DFT results

Calculations on a 2D form of ordered Mg$_{0.5}$Zn$_{0.5}$Sn$_2$O$_3$ (#8) (1 layer) with rVV10 yield a heat of formation of -1.45 eV atom⁻¹. Calculations on MoRu4Ni3 (Pmm2) with r2SCAN meta-GGA yield a Debye temperature Θ$_D$ from the average sound velocity of 444.4 K. Calculations on the (11-20) surface plane of SnCaTeO$_6$ (#149) (5.3 Å film) with HSE06 hybrid DFT yield an average nearest-neighbour interatomic distance of 1.909 Å, a slab thickness between the outermost nuclei of 4.648 Å and a min. internuclear distance of 1.806 Å. Calculations on the (0 1 0) surface plane of ordered GaAs$_{0.5}$Sb$_{0.5}$ (#31) (16.7 Å film) with HISS yield an electron affinity χ of 4.06 eV. Calculations on Ti2Ta (P6/mmm) with r²SCAN+SOC (remark: doubtful: it includes the strain energy of another functional's geometry) yield a heat of formation of 0.06 eV atom⁻¹. With PET-OMat-S (machine-learned potential), we obtain for the (1 0 1) surface plane of Sn$_4$AuCo (#123) (14.8 Å film) a surface energy σ of 0.39 J/m^2. With DFT (PBEsol), we obtain for CuFe$_2$Zr$_3$ (#123) (remark: doubtful: the average over energy may be far from the value at the Fermi level itself, and can even change the other way) a N(E) within ~0.4 eV of E$_F$ of 0.846 states/eV per atom. Calculations on Ni$_2$PdPtFe$_2$ (#123) with r2SCAN meta-GGA yield a heat of formation of -0.09 eV atom⁻¹. Calculations on Al$_4$AgCu$_3$O$_8$ (#166) with DFT (PBEsol) yield a mean atomic volume of 10.2 Å3/atom. Calculations on SnZn$_3$Y$_4$ (#166) with HSE06 hybrid DFT (remark: doubtful: it includes the strain energy of another functional's geometry) yield a heat of formation of -0.51 eV atom⁻¹. Calculations on Sn$_{\mathrm{Tl}}$ in TlLi$_3$ (#225) (1 in 8) with AM05 yield a N(E) within ~0.4 eV of E$_F$ of 0.383 states/eV per atom. With DFT (PBEsol), we obtain for Sc₆TeSSe (Cm) a calculated band-gap energy of 0.00 eV. With HSE06 hybrid DFT, we obtain for F$_{\mathrm{O}}$ (site 4 of 8) in Ti$_4$LaCa$_3$O$_{12}$ (#6) (1 in 24) a substitution energy E$_{sub}$ of 0.66 eV. Calculations on the (10-11) surface plane of CuCo$_4$ (#166) (8.5 Å film) with DFT (PBEsol) yield a surface energy σ of 2.79 J/m^2. Calculations on In substituting for Pd in CaPdAl6 (P4/mmm) (1 in 4) with DFT (PBEsol) yield a substitution energy E$_{sub}$ of 2.98 eV. Calculations on the (001) surface of WRh4Pt4 (I4/mmm) (7.8 Å film) with optPBE-vdW yield a WF of 5.35 eV. With DFT (PBEsol), we obtain for PtRaBr$_3$Cl$_3$ (#8) a heat of formation of -1.21 eV atom⁻¹. Calculations on neutral V$_{\mathrm{Li}}$ (next to 4 Li and 4 Sb) in PdLi$_2$Sb (#216) (32-atom cell, from the pure elements) with DFT (PBEsol) yield an E$_f$ of 0.97 eV. With r2SCAN meta-GGA, we obtain for neutral V$_{\mathrm{N}}$ (site 3 of 3) in La$_2$SrP$_2$N$_6$ (#2) (33-atom cell, from the pure elements) an E$_f$ of 2.93 eV. With r2SCAN meta-GGA, we obtain for HfZrTi2As2 (I4mm) a heat of formation of -1.06 eV atom⁻¹. With MACE-MPA-0 (machine-learned potential), we obtain for a neutral O interstitial in In2GaBAs4 (Pmm2) (32-atom cell, from the pure elements) an E$_f$ of -2.08 eV. Calculations on CoSb$_2$O$_6$ (#162) with DFT-LDA (remark: not the ground state; doubtful) yield a calculated widest gap in the density of states around E$_F$ of 0.451 eV. Measurements on CoSb2O6 (P42/mnm) find an optical gap of 1.82 eV (powder, UV-visible spectroscopy). With r²SCAN+D3(BJ)-ATM, we obtain for the (010) surface of SrLaO4 (Cm) (8.1 Å film) a N(E) within ~0.2 eV of E$_F$ of 1.140 states/eV per atom. With r2SCAN meta-GGA, we obtain for neutral V$_{\mathrm{Ga}}$ in GaPbBO$_4$ (#62) (28-atom cell) a total spin moment per cell of 3.001 μ_B and a maximum site-projected spin moment of 0.565 μ_B.